Computed values

HSE06 hybrid DFT gives tellurium at the bromine position (Te_Br) in a sheet of gold(I) bromide (25% Te) (remark: doubtful: the cells may differ in a second way, such as a distortion that only some of them made, so their differences needn't come from the stated change) a theoretical largest E_g near the Fermi energy of 1.753 eV, a theoretical highest occupied to lowest unoccupied eigenvalue gap of 0.000 eV, a total magnetization of the cell of 0.000 μ_B and a maximum spin magnetic moment on a single atom of 0.000 μ_B.

HSE06 hybrid DFT predicts that a neutral vacancy on the zirconium sublattice (V_Zr) in a sheet of zirconium disulfide (under -0.75% of biaxial strain in its plane, 36-atom cell) has a theoretical largest E_g near the Fermi energy of 0.817 eV, a total magnetization of the cell of 4 μ_B and a maximum spin magnetic moment on a single atom of 0.368 μ_B.

HSE06@PBE predicts that Mg2ZnO3 (P2/m) has a theoretical largest E_g near the Fermi energy of 4.570 eV and a theoretical highest occupied to lowest unoccupied eigenvalue gap of 4.570 eV.

HSE06+D3(BJ) predicts that Ge3SiO8 (R-3) has a theoretical largest E_g near the Fermi energy of 3.582 eV and a theoretical highest occupied to lowest unoccupied eigenvalue gap of 3.582 eV.

HSE06 hybrid DFT gives phosphorus at the carbon position (P_C) (site 5 of 5) in silicon carbide (P3m1) (1 in 20) (remark: doubtful: the moment doesn't fit the electron count, so bands are partly filled on this k-mesh) a theoretical largest E_g near the Fermi energy of 2.145 eV, a theoretical highest occupied to lowest unoccupied eigenvalue gap of 0.000 eV, a total magnetization of the cell of 0.500 μ_B and a maximum spin magnetic moment on a single atom of 0.014 μ_B. Experimentally, undoped SiC (4H, P63mc) has a band gap of 3.26 eV (300 K).

r2SCAN meta-GGA gives a neutral Cs vacancy (12-fold site) in Cs3NbO8 (I-42m) (48-atom cell) a theoretical largest E_g near the Fermi energy of 3.199 eV and a theoretical highest occupied to lowest unoccupied eigenvalue gap of 0.000 eV.

vdW-DF-cx predicts that β-bismuth monoiodide has a theoretical largest E_g near the Fermi energy of 0.596 eV and a theoretical highest occupied to lowest unoccupied eigenvalue gap of 0.596 eV. As measured, BiI (C2/m) has a band gap of 0.14 eV (ARPES on cleaved).

DFT (PBE) predicts that a neutral antimony antisite on the niobium site (Sb_Nb) in niobium iron antimonide (F-43m) (24-atom cell) has a theoretical largest E_g near the Fermi energy of 0.559 eV and a theoretical highest occupied to lowest unoccupied eigenvalue gap of 0.559 eV. As measured, undoped NbFeSb (F-43m) has a band gap of 0.51 eV (at an unstated temperature, from high-temperature transport measurements).

HSE06 hybrid DFT predicts that a neutral vacancy on the selenium sublattice (V_Se) in Sn2S3Se (Imm2) (24-atom cell) has a theoretical largest E_g near the Fermi energy of 1.031 eV and a theoretical highest occupied to lowest unoccupied eigenvalue gap of 1.031 eV.

HSE06@PBE gives a neutral vacancy on the hafnium sublattice (V_Hf) in anatase hafnia (30-atom cell) a theoretical largest E_g near the Fermi energy of 3.784 eV, a theoretical highest occupied to lowest unoccupied eigenvalue gap of 1.965 eV, a total magnetization of the cell of 4 μ_B and a maximum spin magnetic moment on a single atom of 0.397 μ_B. Experiment gives undoped HfO2 (monoclinic, P21/c) a band gap of 6.0 eV (approximate).

HSE06 hybrid DFT predicts that wurtzite zinc sulphide (P6_3mc) has a theoretical largest E_g near the Fermi energy of 3.442 eV and a theoretical highest occupied to lowest unoccupied eigenvalue gap of 3.442 eV. Experimentally, it has a band gap of 3.91 eV (2H, 2 K, gap at Gamma).

r²SCAN0 predicts that a neutral oxygen self-interstitial (O_i) in SrPbTi2O6 (Pmm2) (40-atom cell) has a theoretical largest E_g near the Fermi energy of 4.194 eV and a theoretical highest occupied to lowest unoccupied eigenvalue gap of 4.194 eV. When Pb0.5Sr0.5TiO3 (alloy) is measured, the optical gap is 3.55 eV (film).

r²SCAN+rVV10 gives Sb substituting for Si in Ge3Si3N8 (P-6) (1 in 6) a theoretical largest E_g near the Fermi energy of 1.888 eV and a theoretical highest occupied to lowest unoccupied eigenvalue gap of 0.000 eV.

HSE06 hybrid DFT gives a neutral sulfur antisite on the selenium site (S_Se) in SnSSe (P6_3mc) (under +1.6% of biaxial strain in the (0001) plane (on the ordered crystal's own axes), 24-atom cell) a theoretical largest E_g near the Fermi energy of 1.223 eV and a theoretical highest occupied to lowest unoccupied eigenvalue gap of 1.223 eV. Measurements on SnSSe (alloy, P-3m1) find a band gap of 1.59 eV (nanostructure, diffuse reflectance).

PBE0@PBE predicts that GaAl3O6 (Cm) has a theoretical largest E_g near the Fermi energy of 6.445 eV and a theoretical highest occupied to lowest unoccupied eigenvalue gap of 6.445 eV. When GaAl3O6 (alloy, R-3c) is measured, the band gap is 7.88 eV (film, XPS energy-loss onset).

mBJ gives zirconium at the yttrium position (Zr_Y) in LiYSe2 (R-3m) (25% Zr) a theoretical largest E_g near the Fermi energy of 1.736 eV and a theoretical highest occupied to lowest unoccupied eigenvalue gap of 0.000 eV.

r2SCAN meta-GGA predicts that Ga2Al3Sb5 (Cm) has a theoretical largest E_g near the Fermi energy of 0.886 eV and a theoretical highest occupied to lowest unoccupied eigenvalue gap of 0.886 eV.

DFT (PBEsol) gives bromine at the selenium position (Br_Se) (site 4 of 4) in Mg5ZnSe6 (Cmmm) (16.7% Br) a theoretical largest E_g near the Fermi energy of 0.636 eV and a theoretical highest occupied to lowest unoccupied eigenvalue gap of 0.000 eV.

GFN1-xTB (tight binding) predicts that GeSi9 (R3m) has a theoretical largest E_g near the Fermi energy of 0.512 eV and a theoretical highest occupied to lowest unoccupied eigenvalue gap of 0.512 eV.

DFT (PBE) gives neutral lithium in an interstitial position (Li_i) in Sn2GeSiO8 (Cmm2) (24-atom cell) a theoretical largest E_g near the Fermi energy of 1.439 eV and a theoretical highest occupied to lowest unoccupied eigenvalue gap of 0.000 eV.

HSE06 hybrid DFT predicts that neutral lithium in an interstitial position (Li_i) in B4NP3 (Pmm2) (32-atom cell) has a theoretical largest E_g near the Fermi energy of 1.411 eV and a theoretical highest occupied to lowest unoccupied eigenvalue gap of 0.000 eV.

HSEsol predicts that neutral oxygen in an interstitial position (O_i) in MgMn3F8 (Immm) (24-atom cell) (remark: doubtful) has a theoretical largest E_g near the Fermi energy of 1.918 eV.

DFT (PBEsol) gives a neutral gallium self-interstitial (Ga_i) in hexagonal InGaO3 (P6_3/mmc) (30-atom cell) a theoretical largest E_g near the Fermi energy of 0.885 eV and a theoretical highest occupied to lowest unoccupied eigenvalue gap of 0.000 eV. When undoped InGaO3 (β-Ga2O3 type, C2/m) is measured, the band gap is 3.3 eV (approximate).

HSE06 hybrid DFT gives Ga2SeS (P3m1) a theoretical largest E_g near the Fermi energy of 2.026 eV and a theoretical highest occupied to lowest unoccupied eigenvalue gap of 2.026 eV.

DFT (PBEsol) predicts that sulfur at the chlorine position (S_Cl) in silver chloride (R-3m) (under +2.4% of biaxial strain in the (111) plane, 1 in 16) has a theoretical largest E_g near the Fermi energy of 0.617 eV and a theoretical highest occupied to lowest unoccupied eigenvalue gap of 0.000 eV. In experiments on undoped AgCl (Fm-3m), the band gap is 3.2 eV (indirect).

DFT (PBEsol) gives Se substituting for Cl in alpha-CsCl (Pm-3m) (1 in 16) a theoretical largest E_g near the Fermi energy of 3.962 eV and a theoretical highest occupied to lowest unoccupied eigenvalue gap of 0.000 eV. Experiment gives undoped CsCl (Pm-3m) a band gap of 8.2 eV.

HSE06 hybrid DFT gives a neutral germanium antisite on the silicon site (Ge_Si) in SnSi2Ge3 (I-4m2) (30-atom cell) a theoretical largest E_g near the Fermi energy of 0.765 eV and a theoretical highest occupied to lowest unoccupied eigenvalue gap of 0.765 eV.

HSE06 hybrid DFT predicts that MgZnCl4 (C2/m) (under +1.6% of biaxial strain in the (100) plane ({0001} on the underlying hexagonal axes)) has a theoretical largest E_g near the Fermi energy of 5.803 eV and a theoretical highest occupied to lowest unoccupied eigenvalue gap of 5.803 eV.

DFT-LDA gives wurtzite gallium arsenide a theoretical largest E_g near the Fermi energy of 0.283 eV and a theoretical highest occupied to lowest unoccupied eigenvalue gap of 0.283 eV. In experiments on GaAs (phase not stated), the band gap is 1.43 eV (low-temperature grown).

mBJ predicts that Li2PbGeS4 (I-42m) has a theoretical largest E_g near the Fermi energy of 3.088 eV and a theoretical highest occupied to lowest unoccupied eigenvalue gap of 3.088 eV. Experiment gives it a band gap of 2.41 eV (tetragonal).

DFT-LDA gives a neutral O vacancy (next to 2 Zr) in HfZrO4 (P-4m2) (under -1% of biaxial strain in the (001) plane, 24-atom cell) a theoretical largest E_g near the Fermi energy of 2.836 eV and a theoretical highest occupied to lowest unoccupied eigenvalue gap of 1.009 eV.

HSE06@PBE gives lithium hexafluorophosphate (R-3) (under +3% of biaxial strain in the (0001) plane (on the ordered crystal's own axes)) a theoretical largest E_g near the Fermi energy of 9.893 eV and a theoretical highest occupied to lowest unoccupied eigenvalue gap of 9.893 eV.